crystal; space group; case; measured; method; calculated smallest valence-to-conduction band separation at the same k-point [eV]
orpiment (arsenic(III) sulfide); -; -; As2S3 (phase not stated): smallest direct gap = 2.9 eV (single crystal, optical absorption and reflectivity); PBE0; 3.94
FeLa4Sb2S10; No. 57; on the r2SCAN structure; -; HSE06; 2.02
silver niobium oxide; No. 57; -; band gap = 2.8 eV (polycrystal, UV-vis absorption); r2SCAN0; 4.36
chromous chloride; No. 58; -; -; B3LYP; 4.19